Calculated properties

Calculations on In2Ga5P6Sb (space group R3m) with LDA (remark: doubtful: it includes the strain energy of another functional's geometry) yield a formation energy per atom of -0.26 eV per atom.
Calculations on the Ta-Ir-Cu-Al compound TaIrCuAl5 (space group P3m1) with LDA (remark: doubtful: it includes the strain energy of another functional's geometry) yield a formation energy per atom of -0.31 eV per atom.
Calculations on the Sc-Ag-Ni-Zn compound Sc4AgNi2Zn (space group R-3m) with LDA (remark: doubtful: it includes the strain energy of another functional's geometry) yield a formation energy per atom of -0.38 eV per atom.
Calculations on Fe3AlSiGe (space group P4/mmm) with AM05 (remark: doubtful: it includes the strain energy of another functional's geometry) yield a formation energy per atom of -0.44 eV per atom.
With PET-OMat-S+D3(BJ) (machine-learned potential), we obtain for C2H6Br5SeTa (space group Cmc2_1) a formation energy per atom of -0.61 eV per atom.
With r2SCAN, we obtain for CaSbAsO6 (space group P312) a formation energy per atom of -2.04 eV per atom.
Calculations on the Cu-Ir-Ga compound Cu3IrGa8 (space group Pm-3m) with PBEsol yield a formation energy per atom of -0.17 eV per atom.
Calculations on Sc2Al2GaN5 (space group R-3m) with r2SCAN yield a formation energy per atom of -1.41 eV per atom.
Calculations on the Mg-Pt-Ga compound MgPtGa (space group P-62m) with WC (remark: doubtful: it includes the strain energy of another functional's geometry) yield a formation energy per atom of -0.73 eV per atom.
With PET-OMat-S (machine-learned potential), we obtain for ordered Cs2Se0.25S0.25Te0.5 (space group P2/m) a formation energy per atom of -1.04 eV per atom.
Calculations on CoFe7 (space group Fm-3m) with HSE06 (remark: doubtful: it includes the strain energy of another functional's geometry) yield a formation energy per atom of 0.06 eV per atom.
Calculations on NbMnPtAl (space group F-43m) with r2SCAN yield a formation energy per atom of -0.41 eV per atom.
With r2SCAN, we obtain for lithium silver scandium selenide (LiAgSc2Se4) (space group I-4) a formation energy per atom of -1.40 eV per atom.
With PBEsol, we obtain for Pb2Cd3SeTe4 (space group I4mm) a formation energy per atom of -0.30 eV per atom.
Calculations on barium lead rhodium germanide (BaPbRhGe2) (space group I4mm) with PBEsol yield a formation energy per atom of -0.51 eV per atom.
With vdW-DF2, we obtain for MgRh4In3 (space group Cmmm) (remark: doubtful: it includes the strain energy of another functional's geometry) a formation energy per atom of -0.30 eV per atom.
Calculations on the Sc-Ag-Zn compound Sc2AgZn (space group Pmma) with PBEsol yield a formation energy per atom of -0.34 eV per atom.
Calculations on Pb7SnS6Se2 (space group C2/m) with PBEsol yield a formation energy per atom of -0.53 eV per atom.
Calculations on CrMnAl (space group I4mm) with MACE-MPA-0 (machine-learned potential) yield a formation energy per atom of -0.24 eV per atom.
With PET-MAD-S 1.6 (machine-learned potential), we obtain for HfSn3S7Te (space group P3m1) (remark: doubtful: it includes the strain energy of another functional's geometry) a formation energy per atom of -0.77 eV per atom.
With SOGGA, we obtain for the Fe-Pt-Zn compound FePt2Zn (space group P4/mmm) a formation energy per atom of -0.38 eV per atom.
With RPA@PBEsol, we obtain for L12 FePd3 (in the ferromagnetic phase) (remark: doubtful: it includes the strain energy of another functional's geometry) a formation energy per atom of -0.21 eV per atom. As measured, FePd3 (Pm-3m) has a formation enthalpy of -63.99 kJ/mol, or -0.1658 eV/atom (high-temperature direct synthesis calorimetry).
With PBEsol, we obtain for ordered Mg0.25Cd0.25Zn0.5S (space group R3m) a formation energy per atom of -0.89 eV per atom.
With PET-OMAD-S (machine-learned potential), we obtain for GeIn2Te4 (space group I-4m2) a formation energy per atom of -0.12 eV per atom.